Na2AuSb (Cmcm): theory against experiment

Volume: expt.: 25.62 Å³/atom (diffraction) | calculated: optB88-vdW 25.8 Å³/atom; r2SCANh 25.67 Å³/atom; r²SCAN 25.69 Å³/atom; r2SCAN+rVV10 25.11 Å³/atom; HSEsol 25.36 Å³/atom; GGA-PBE 26.42 Å³/atom; PET-OMat-S (machine-learned potential) 26.45 Å³/atom; HSE 26.1 Å³/atom